DFT results

We ran PBE on tetragonal ordered W₀.₅Mo₀.₅O₃ (P4/mmm) and found that its C33 is 575.2 GPa and its C44 is 66.33 GPa. We ran PBE+D3(BJ) on trigonal SnZrS₄ (P3̄m1) (at the lattice parameters of TiSnS₄) and found that its C33 is 63.68 GPa and its C44 is 15.01 GPa. When rhombohedral ScLiF₄ (R3̄m) is calculated with PBE, the C33 is 81.12 GPa and the C44 is 40.09 GPa. When rhombohedral Al₂CS (R3m) is calculated with PBE, the C33 is 140.3 GPa and the C44 is 42.30 GPa. When rhombohedral AlCl₃ (R3̄c) is calculated with LDA, the C33 is 121.7 GPa and the C44 is 46.92 GPa. When rhombohedral ZrSrN₂ (R3̄m) is calculated with PBEsol, the C33 is 344.6 GPa, the C44 is 107.8 GPa, the ν_VRH is 0.210, the polycrystalline longitudinal sound velocity is 7.282 km/s, the transverse sound velocity vt of the polycrystalline aggregate is 4.409 km/s and the Debye temperature from elastic wave velocities is 597.9 K. When TaNbV2O10 (P4) is calculated with PBEsol, the C33 is 138.4 GPa, the C44 is 39.72 GPa, the ν_VRH is 0.186, the polycrystalline longitudinal sound velocity is 5.201 km/s, the transverse sound velocity vt of the polycrystalline aggregate is 3.229 km/s and the Debye temperature from elastic wave velocities is 448.6 K. We ran PBEsol on rhombohedral GaY₃N₄ (R3̄m) and found that its C33 is 331.9 GPa, its C44 is 81.24 GPa, its ν_VRH is 0.320, its polycrystalline longitudinal sound velocity is 6.612 km/s, its transverse sound velocity vt of the polycrystalline aggregate is 3.402 km/s and its Debye temperature from elastic wave velocities is 481.8 K. When hcp Mg (P63/mmc) is calculated with BLYP, the C33 is 58.56 GPa, the C44 is 17.95 GPa, the ν_VRH is 0.269, the polycrystalline longitudinal sound velocity is 5.641 km/s, the transverse sound velocity vt of the polycrystalline aggregate is 3.171 km/s and the Debye temperature from elastic wave velocities is 368.6 K. Measurements on it find a C33 of 61.35 GPa (hcp, single crystal, 298 K, adiabatic), a C44 of 16.4 GPa (single crystal, 298 K), a Poisson's ratio of 0.291, a longitudinal speed of sound of 5770 m/s (mean value), a transverse speed of sound of 3.06 km/s and a Debye temperature of 400 K (compiled low-temperature limit). When GaS (R-3m) is calculated with r²SCAN+D4, the C33 is 41.86 GPa, the C44 is 12.84 GPa and the ν_VRH is 0.248. We ran PBE+D3(BJ) on epsilon-InSe and found that its C33 is 33.19 GPa, its C44 is 10.30 GPa and its ν_VRH is 0.271. We ran r²SCAN on trigonal ScGaCu₂O₄ (P3̄m1) and found that its C33 is 450.4 GPa and its C44 is 25.76 GPa. When rhombohedral WSSe (R3m) is calculated with rev-vdW-DF2, the C33 is 47.35 GPa, the C44 is 15.70 GPa and the ν_VRH is 0.217. We ran PBEsol on hexagonal Ga₂InP₃ (P6₃mc) and found that its C33 is 169.5 GPa, its C44 is 34.85 GPa, its ν_VRH is 0.264, its hardness (Vickers, empirical estimate) is 6.468 GPa, its polycrystalline longitudinal sound velocity is 5.506 km/s and its transverse sound velocity vt of the polycrystalline aggregate is 3.118 km/s. When rhombohedral ordered Ga₀.₅In₁.₅O₃ (R3̄) is calculated with r²SCAN, the C33 is 181.0 GPa, the C44 is 58.37 GPa, the ν_VRH is 0.292, the polycrystalline longitudinal sound velocity is 5.920 km/s, the transverse sound velocity vt of the polycrystalline aggregate is 3.211 km/s and the Debye temperature from elastic wave velocities is 460.9 K. When trigonal GaBNP (P3m1) is calculated with PBE, the C33 is 415.9 GPa, the C44 is 84.11 GPa, the ν_VRH is 0.201, the hardness (Vickers, empirical estimate) is 17.57 GPa, the polycrystalline longitudinal sound velocity is 8.471 km/s and the transverse sound velocity vt of the polycrystalline aggregate is 5.183 km/s. When tetragonal Sc₂LaS₄I (P4/mmm) (at the lattice parameters of LaSc₂S₄Br) is calculated with r²SCAN, the C33 is 81.89 GPa, the C44 is 5.66 GPa and the ν_VRH is 0.384. We ran PBE on tetragonal B₂SbAs (P4̄m2) (at the lattice parameters of B₂SbP) and found that its C33 is 275.8 GPa, its C44 is 135.0 GPa, its ν_VRH is 0.206, its polycrystalline longitudinal sound velocity is 7.080 km/s, its transverse sound velocity vt of the polycrystalline aggregate is 4.306 km/s and its Debye temperature from elastic wave velocities is 576.4 K. We ran LDA on trigonal ordered Cd₀.₇₅Hg₀.₂₅S₀.₇₅Se₀.₂₅ (P3m1) and found that its C33 is 96.07 GPa, its C44 is 13.07 GPa, its ν_VRH is 0.389, its polycrystalline longitudinal sound velocity is 3.793 km/s, its transverse sound velocity vt of the polycrystalline aggregate is 1.618 km/s and its Debye temperature from elastic wave velocities is 185.5 K. We ran BLYP on WO3 (P4/nmm) and found that its C33 is 119.8 GPa and its C44 is 52.25 GPa. When tetragonal ordered Sr₂AlTa₀.₅Nb₀.₅O₆ (I4/mmm) is calculated with r²SCAN+rVV10, the C33 is 305.4 GPa and the C44 is 122.5 GPa. When rhombohedral ordered Sn₀.₂Si₀.₈C (R3m) is calculated with GFN1-xTB (tight binding), the C33 is 409.4 GPa and the C44 is 97.79 GPa. We ran LDA on tetragonal AlNO₄ (I4̄) and found that its C33 is 69.71 GPa and its C44 is 33.99 GPa. We ran PBEsol on trigonal InPO₄ (P3₁21) and found that its C33 is 63.00 GPa, its C44 is 10.41 GPa, its ν_VRH is 0.269, its polycrystalline longitudinal sound velocity is 2.802 km/s, its transverse sound velocity vt of the polycrystalline aggregate is 1.575 km/s and its Debye temperature from elastic wave velocities is 216.2 K.